DFT results

formula; space group; system; experimental value; functional; result
type-I clathrate tin; Pm-3n, cubic; -; "Sn (white tin, I41/amd): density 7.29 g/cm³ (288 K); Sn (α, Fd-3m): band gap 0.0 eV (0 K)"; hybrid DFT (HSE06); "calculated E_g (direct) 1.31 eV; density 4.98 g/cc"
SrGaO3; Pm-3m; -; -; G0W0 from r2SCAN; "band narrowing at E_F from r2SCAN to G0W0 11 %; width of the occupied bands in r²SCAN-based single-shot GW 8.85 eV; Z(E_F) from r2SCAN-based G0W0 0.49"
Tm3Ag3Sb4; I-43d; carriers: holes; -; full matrix elements in PBEsol, on HSE06's bands; μ_h from full matrix elements 24 cm²/(V s)
Li2Ca3Ge2Te4Se2; R-3m, rhombohedral; -; -; hybrid DFT (HSE06); calculated band gap 2.04 eV
NaY6Bi2MgTe6; P3m1, trigonal; -; -; r2SCAN+rVV10; ΔH_f -1.39 eV per atom
Zr7N6H2; R-3m, rhombohedral; -; -; linear response in LDA; maximum Stoner product Iχ_0 0.33
rock-salt hafnium nitride; Fm-3m, cubic; -; bulk modulus 260 GPa; DFT (r2SCAN); bulk elastic modulus 284 GPa
Sc2AlN; P6_3/mmc, hexagonal; -; -; DFT (r2SCAN); volume 16.1 Å^3/atom
CuZnVO4(OH); P2_12_12_1, orthorhombic; -; -; DFT (r2SCAN); "G-modulus 35.4 GPa; E-modulus 86.8 GPa"
Sn(NH3)IF; P1, triclinic; -; -; rev-vdW-DF2; calculated band gap 2.96 eV
TaCrB2; Amm2; -; -; DFT (r2SCAN); ΔH_f -0.57 eV per atom
CrMnSi4; C222; -; -; DFT (r2SCAN); bulk elastic modulus 203 GPa
BaW6Br3Cl11; P31c, trigonal; -; -; DFT (r2SCAN); volume 29.5 Å^3/atom
Hg3Be4Te7; C2, monoclinic; -; -; DFT (r2SCAN); volume 27.3 Å^3/atom
ScMo2C2H; Imm2, orthorhombic; -; -; DFT (r2SCAN); "density 6.51 g/cc; decomposition energy ΔE_d (compound minus competing phases) 29 meV atom⁻¹; cohesive energy E_c 5.87 eV per atom; DOS at the Fermi level 0.48 per eV per atom"
TlBiSe2 (thallium bismuth selenide); R-3m, rhombohedral; -; -; hybrid DFT (HSE06); calculated E_g (direct) 0.45 eV